Simulation summary

With HSE06, we obtain for NaNbAs2O7 (space group P1, triclinic) a theoretical minimum direct energy gap of 4.50 eV and a theoretical energy gap including spin-orbit interaction of 4.39 eV.
Calculations on Cs2Na2B10O17 (space group C2/c, monoclinic) with HSE06 yield a theoretical minimum direct energy gap of 6.50 eV and a theoretical energy gap including spin-orbit interaction of 6.46 eV.
In the lab, AgAsSe2 (rocksalt (B1), Fm-3m) shows a band gap of 0.9 eV. With HSE06, we obtain for AgAsSe2 (space group R-3m, rhombohedral) a theoretical minimum direct energy gap of 1.23 eV and a theoretical energy gap including spin-orbit interaction of 0.37 eV.
With r²SCAN+rVV10, we obtain for magnesium indium selenide (MgIn2Se4) (space group P-1, triclinic) a theoretical minimum direct energy gap of 1.55 eV.
Calculations on C18H10Cl8CuF4N2S2 (space group P-1) with HSE06 yield a theoretical minimum direct energy gap of 3.50 eV.
In experiments on Zn2InGaO5 (P63/mmc), the band gap is 3.23 eV (powder, optical gap) and the band gap is 3.16 eV (powder, diffuse reflectance). Calculations on Zn2InGaO5 (space group P63/mmc, hexagonal) with HSE06 yield a theoretical minimum direct energy gap of 3.06 eV and a theoretical energy gap including spin-orbit interaction of 3.04 eV.
Calculations on Y2NiPdO6 (space group C2/m, monoclinic) with r²SCAN+U yield a theoretical minimum direct energy gap of 1.79 eV.
Calculations on AgPdSbS3 (space group P212121) with r²SCAN yield a theoretical minimum direct energy gap of 0.98 eV and a theoretical energy gap including spin-orbit interaction of 0.93 eV.